Calculated properties

Formula  Space group  observed  Theory  Volume per atom [Å^3/atom]
In2HgO2IBr2  P-1  -  r²SCAN+rVV10  28.3
cinnabar-type mercuric selenide  -  HgSe (F-43m): volume = 28.07 Å³/atom (diffraction)  HSEsol  25.8
LiMnCrO4  P4122  -  r²SCAN+U  9.8
Sn4Ga3Hg2Cu3Te16  P-4  -  HSE06  33.0
iron germanium sulfide (Fe2GeS4)  P-42m  -  r2SCAN  20.5
NbBi3O7  C2221  -  r²SCANh  14.8
beryllium selenate (BeSeO4)  I-4  -  r²SCAN+rVV10  12.4
Ni3MgO4  P4/mmm  -  r²SCAN+U  9.2
Sn2Ag2Ge3P6  I-42m  -  r²SCAN+rVV10  21.5
aluminum oxide (Al2O3)  Cm  Al2O3 (R-3c): volume = 8.47 Å³/atom (diffraction)  r2SCAN  10.4
cubic germanium monotelluride  -  volume = 27.16 Å³/atom (diffraction)  r²SCAN+rVV10  26.3
Pd3SnO8  P2  -  r2SCAN  10.8
NbTiSrRbO6  Cm  -  r2SCAN  12.9
SnCdAg2Te4  Pc  -  r2SCAN  34.0
Bi4Y5S  R-3m  -  PBEsol  28.2
Bi2MnCa  P4/nmm  volume = 28.05 Å³/atom (diffraction)  r²SCAN+rVV10  27.7
Ga4KRb3O8  P212121  -  r²SCAN+rVV10  15.7
InIrCa4  C2/c  -  r2SCAN  29.5
GaHf4Ge3Te4  P-42m  -  r2SCAN  23.6
Al3BeAs3Se  Pmn21  -  HSEsol  21.1
LaRbSiO4  P212121  -  r2SCAN  14.5
Li4Al3NbO8  R3m  -  r2SCAN  8.4
CuRuO2  P21/m  -  r²SCAN+U  11.4
rutile-type ZrO2  P42/mnm  ZrO2 (P21/c): volume = 11.70 Å³/atom (diffraction)  r2SCAN  12.9